{"compound": "FeCo2Ga", "space_group": "P4/mmm", "system": "neutral Ga-on-Co antisite, 32-atom cell", "method": "GGA-PBEsol", "electronic density of states near the Fermi level (within about 0.4 eV) [states/eV per atom]": 0.619, "spin polarisation near the Fermi level [%]": -24.69, "total spin magnetic moment of the cell [μB]": 38.28, "maximum atom-resolved spin moment [μB]": 2.740}
{"compound": "PbSnSe₂", "space_group": "R3̄m", "method": "HSE06", "remark": "doubtful: it includes the strain energy of another functional's geometry", "E_f [eV atom⁻¹]": -0.50}
{"compound": "Ni₃ZnAl₂(110) surface", "space_group": "P4/mmm", "system": "8.1 Å slab", "method": "HSE06", "remark": "doubtful: it includes the strain energy of another functional's geometry", "surface energy per unit area [J/m2]": 1.66}
{"compound": "Ba₂ZnPAs", "space_group": "P2₁/m", "method": "PET-OMAD-S (machine-learned potential)", "shear modulus (VRH average) [GPa]": 13.86, "Hill-averaged Young's modulus [GPa]": 36.05, "highest phonon frequency at q = 0 for the cell used in the calculation [1/cm]": 345.6, "ν (Hill average)": 0.301, "longitudinal sound velocity v_l (polycrystalline) [km s⁻¹]": 3.161, "aggregate shear-wave velocity V_S [km s⁻¹]": 1.687}
{"compound": "Ca2Ir3ZnGa4", "space_group": "P-4m2", "method": "TASK", "electronic density of states near the Fermi level (within about 0.4 eV) [states/eV per atom]": 0.394}
{"compound": "Cs₄CrTe₄", "space_group": "I4̄2m", "method": "HSE06", "total magnetic moment per atom [μ_B/atom]": 0.22}
{"compound": "NaHClBr", "space_group": "Cm", "method": "LDA", "remark": "doubtful: it includes the strain energy of another functional's geometry", "E_f [eV atom⁻¹]": -1.22}
{"compound": "L13 Pt₃Cu", "system": "V_Pt⁰ (next to 4 Cu and 8 Pt), 32-atom host supercell, Pt-rich regime", "method": "GGA-PBEsol", "energy of formation [eV]": 1.66}
{"compound": "Mo2SSe2Te", "space_group": "Cm", "system": "sheet, 1 layer", "method": "rVV10", "conduction-band effective mass [m₀]": 0.66}
{"compound": "triclinic BiNbO₄", "method": "DSH", "calculated maximum bandgap in the neighbourhood of the Fermi energy [eV]": 4.585, "calculated electronic gap between occupied and empty levels [eV]": 4.585, "lab value": "band gap 3.36 eV (powder, diffuse reflectance)"}
{"compound": "LaIr", "space_group": "P6₃/mmc", "method": "HSE06", "remark": "doubtful: it includes the strain energy of another functional's geometry", "E_f [eV atom⁻¹]": -0.79}
{"compound": "MgCdSeTe", "space_group": "I212121", "method": "MACE-MPA-0+D3(BJ) (machine-learned potential)", "K_0 [GPa]": 43}
{"compound": "MgCd6ZnSe8", "space_group": "P-42m", "system": "neutral Cd vacancy (site 1 of 3), 32-atom cell", "method": "r²SCAN", "avg. 1NN radial relaxation around the defect (+ outward, − inward) [Å]": -0.130, "displacement d_max of the most displaced host atom [Å]": 0.138}
{"compound": "SrBe₂PAs", "space_group": "I4mm", "method": "HSE06", "conduction-band effective mass [m₀]": 0.36}
{"compound": "Hg5SeTe4", "space_group": "Cm", "method": "GGA-PBEsol", "remark": "doubtful: it relaxed to a cell whose proportions differ from the given one's by over 8%", "K_0 [GPa]": 43}
{"compound": "inverse Heusler Mn2CoGa", "space_group": "F-43m", "system": "(110) surface, 8.0 Å film", "method": "HSE06", "electronic density of states near the Fermi level (within about 0.2 eV) [states/eV per atom]": 0.129, "spin polarisation near the Fermi level [%]": 73.34, "maximum atom-resolved spin moment [μB]": 3.958}
{"compound": "BaSO4", "space_group": "Pnma", "system": "(001) surface, 7.1 Å film", "method": "HSE06", "⟨d_NN⟩ [Å]": 1.685, "film thickness t from the outermost nuclear positions [Å]": 6.346, "minimum interatomic distance [Å]": 1.447}
{"compound": "InGaAsSb", "space_group": "Cm", "system": "Te_Sb (next to 2 Ga and 2 In), doped with 16.7% tellurium", "method": "BEEF-vdW", "calculated electronic gap between occupied and empty levels [eV]": 0.000}
{"compound": "Zr₆AuSn₂", "space_group": "P31m", "system": "V_Zr⁰ (13-fold site), 27-atom host supercell, chemical potentials taken from the elemental phases", "method": "r2SCAN+SOC", "remark": "doubtful: it includes the strain energy of another functional's geometry", "energy of formation [eV]": 3.13}
{"compound": "Ta3Nb2VC6", "space_group": "C2/m", "system": "(010) surface, 14.0 Å film", "method": "r²SCAN", "⟨d_NN⟩ [Å]": 2.137, "film thickness t from the outermost nuclear positions [Å]": 12.49, "minimum interatomic distance [Å]": 2.014}
{"compound": "LaYIrGa", "space_group": "Amm2", "method": "r²SCAN", "E_f [eV atom⁻¹]": -0.75}
{"compound": "BaCaZn", "space_group": "C2/m", "method": "GGA-PBEsol", "remark": "without LO-TO splitting", "highest optical phonon frequency at Γ [1/cm]": 171}
{"compound": "AuTlBr4", "space_group": "C2/m", "method": "rVV10", "remark": "without LO-TO splitting", "highest optical phonon frequency at Γ [1/cm]": 222}
{"compound": "Ag₂TeO₃", "space_group": "P2₁/c", "method": "HSE06", "calculated E_g (direct) [eV]": 3.276}
{"compound": "Sc₄Bi₂O", "space_group": "I4/mmm", "method": "r²SCAN", "remark": "doubtful: it relaxed to a cell whose proportions differ from the given one's by over 8%", "electronic density of states near the Fermi level (within about 0.2 eV) [states/eV per atom]": 0.537, "shear modulus (VRH average) [GPa]": 39.64, "Hill-averaged Young's modulus [GPa]": 102.0, "C11 [GPa]": 180.0, "C12 [GPa]": 57.43, "C13 [GPa]": 58.09}
{"compound": "CuAlSe₂(112̄0) surface", "space_group": "R3m", "system": "7.9 Å slab", "method": "r2SCAN+rVV10", "calculated bandgap energy [eV]": 1.36, "lab value": "bulk CuAlSe2 (I-42d): band gap 2.7 eV"}
{"compound": "HfTi₂VSe₈", "space_group": "P2/m", "system": "nanosheet, 1 layer thick", "method": "PBEsol+DMFT", "highest long-lived on-site d-electron moment in the paramagnetic (PM) phase [μB]": 1.257, "maximum short-time (τ = 0) d-shell moment [μB]": 2.037, "mass enhancement factor": 2.026}
{"compound": "Zr4AsN3", "space_group": "Pm-3m", "method": "r²SCAN", "atomic volume [Å^3/atom]": 14.3}
{"compound": "TiV₃C₂P₂(112̄0) surface", "space_group": "P3m1", "system": "4.6 Å slab", "method": "r²SCAN", "electronic density of states near the Fermi level (within about 0.2 eV) [states/eV per atom]": 0.627}
{"compound": "Ag5Al3", "space_group": "Cm", "system": "neutral H interstitial, 32-atom cell", "method": "HSE06", "electronic density of states near the Fermi level (within about 0.4 eV) [states/eV per atom]": 0.186}
{"compound": "HfZrS₃Te", "space_group": "P2/m", "system": "S_Te⁰, 24-atom host supercell, chemical potentials taken from the elemental phases", "method": "SOGGA", "remark": "doubtful: it includes the strain energy of another functional's geometry", "energy of formation [eV]": -1.12}
{"compound": "Cd₇HgSe₇Te", "space_group": "Cm", "system": "V_Se⁰ (site 5 of 7), 32-atom host supercell, chemical potentials taken from the elemental phases", "method": "r²SCAN", "energy of formation [eV]": 3.06}